DFT results

MgTiI4 (space group P2/m) was studied in r²SCAN+U+rVV10, where its largest magnetic moment from the spin density integrated over an atomic sphere equals 1.69 μ_B.
Within r²SCAN+U, Bi5CoFe4O15 (space group P1) is found to have a largest magnetic moment from the spin density integrated over an atomic sphere of 3.76 μ_B.
Within r²SCAN, Nb3MoMn2 (space group No. 123) is found to have a largest magnetic moment from the spin density integrated over an atomic sphere of 2.57 μ_B.
NiRuRh4 (space group No. 47) was studied in r²SCAN, where its largest magnetic moment from the spin density integrated over an atomic sphere equals 0.91 μ_B.
Within r²SCAN+rVV10, RbCmSe2 (space group No. 166) is found to have a largest magnetic moment from the spin density integrated over an atomic sphere of 6.77 μ_B.
Within r²SCAN, TaNb2Fe (space group No. 139) is found to have a largest magnetic moment from the spin density integrated over an atomic sphere of 1.97 μ_B.
Ag3Zr2F14 (space group No. 2) was studied in r²SCAN, where its largest magnetic moment from the spin density integrated over an atomic sphere equals 0.61 μ_B.
Within r²SCAN+rVV10, Rb2Li2NpTe4 (space group No. 12) is found to have a largest magnetic moment from the spin density integrated over an atomic sphere of 3.30 μ_B.
Ti2V2Ga (space group No. 12) was studied in r²SCAN, where its largest magnetic moment from the spin density integrated over an atomic sphere equals 1.22 μ_B.
Within r²SCAN, Cr4Mn3 (space group No. 139) is found to have a largest magnetic moment from the spin density integrated over an atomic sphere of 3.77 μ_B.
Ti3Zn2In (space group No. 123) was studied in r²SCAN, where its largest magnetic moment from the spin density integrated over an atomic sphere equals 0.82 μ_B.
TaVSe3 (space group No. 12) was studied in r²SCAN+rVV10, where its largest magnetic moment from the spin density integrated over an atomic sphere equals 1.37 μ_B.
CaMo2O4 (space group No. 63) was studied in r²SCAN+U, where its largest magnetic moment from the spin density integrated over an atomic sphere equals 1.65 μ_B and its energy difference E_non-AM − E_AM between the most stable non-altermagnetic and altermagnetic orders equals -131 meV per magnetic atom.
K2Ir3O9 (space group No. 197) was studied in r²SCAN, where its largest magnetic moment from the spin density integrated over an atomic sphere equals 0.41 μ_B.
Within r²SCAN+U+rVV10, KVAsI6 (space group No. 149) is found to have a largest magnetic moment from the spin density integrated over an atomic sphere of 2.66 μ_B.
rock-salt VN was studied in r²SCAN, where its largest magnetic moment from the spin density integrated over an atomic sphere equals 1.05 μ_B.
Within r²SCAN, Mg5MnRh6 (space group No. 65) is found to have a largest magnetic moment from the spin density integrated over an atomic sphere of 3.70 μ_B.
Ti2S3 (space group No. 15) was studied in r²SCAN, where its largest magnetic moment from the spin density integrated over an atomic sphere equals 0.28 μ_B.
Cr5Rh6Cu (space group No. 71) was studied in r²SCAN, where its largest magnetic moment from the spin density integrated over an atomic sphere equals 2.85 μ_B.
Within r²SCAN, Fr2BaAm2O7 (space group No. 139) is found to have a largest magnetic moment from the spin density integrated over an atomic sphere of 3.81 μ_B.
Cu3O3F (space group No. 2) was studied in r²SCAN, where its largest magnetic moment from the spin density integrated over an atomic sphere equals 0.54 μ_B.
Ti2Pd5Au (space group No. 55) was studied in r²SCAN, where its largest magnetic moment from the spin density integrated over an atomic sphere equals 0.59 μ_B and its energy difference E_non-AM − E_AM between the most stable non-altermagnetic and altermagnetic orders equals -26 meV per magnetic atom.
Within r²SCAN, SrAl3CmO7 (space group No. 35) is found to have a largest magnetic moment from the spin density integrated over an atomic sphere of 6.41 μ_B, an avg. spin splitting (VBM − 1 eV to VBM) of 0.006 eV, a mean spin-splitting energy over the first 1 eV of the unoccupied bands of 0.003 eV and an energy difference E_non-AM − E_AM between the most stable non-altermagnetic and altermagnetic orders of -0.1 meV per magnetic atom.
Sr3Sc2IrO9 (space group No. 164) was studied in r²SCAN, where its largest magnetic moment from the spin density integrated over an atomic sphere equals 1.12 μ_B.
Within r²SCAN+rVV10, PtUSe4 (space group No. 10) is found to have a largest magnetic moment from the spin density integrated over an atomic sphere of 1.70 μ_B.
Within r²SCAN+rVV10, LaCrSb3 (space group No. 57) is found to have a largest magnetic moment from the spin density integrated over an atomic sphere of 3.17 μ_B and an energy difference E_non-AM − E_AM between the most stable non-altermagnetic and altermagnetic orders of -55 meV per magnetic atom. When it is measured, the ordered moment is 1.91 μB (single crystal, for Cr, 10 K, neutron diffraction).
BiMgRuO6 (space group No. 163) was studied in r²SCAN, where its largest magnetic moment from the spin density integrated over an atomic sphere equals 1.37 μ_B.
Y4PS (space group No. 12) was studied in r²SCAN+rVV10, where its largest magnetic moment from the spin density integrated over an atomic sphere equals 0.11 μ_B.
ZnCoSnF6 (space group No. 149) was studied in r²SCAN+U, where its largest magnetic moment from the spin density integrated over an atomic sphere equals 2.65 μ_B.
CrV4S8 (space group P63/mmc) was studied in r²SCAN, where its largest magnetic moment from the spin density integrated over an atomic sphere equals 2.68 μ_B and its energy difference E_non-AM − E_AM between the most stable non-altermagnetic and altermagnetic orders equals -27 meV per magnetic atom.
Within r²SCAN, Sc6Fe (space group No. 62) is found to have a largest magnetic moment from the spin density integrated over an atomic sphere of 0.32 μ_B, an avg. spin splitting (VBM − 1 eV to VBM) of 0.019 eV, a mean spin-splitting energy over the first 1 eV of the unoccupied bands of 0.015 eV and an energy difference E_non-AM − E_AM between the most stable non-altermagnetic and altermagnetic orders of 2.2 meV per magnetic atom.
Mn4Pd5Pt (space group No. 12) was studied in r²SCAN, where its largest magnetic moment from the spin density integrated over an atomic sphere equals 4.15 μ_B.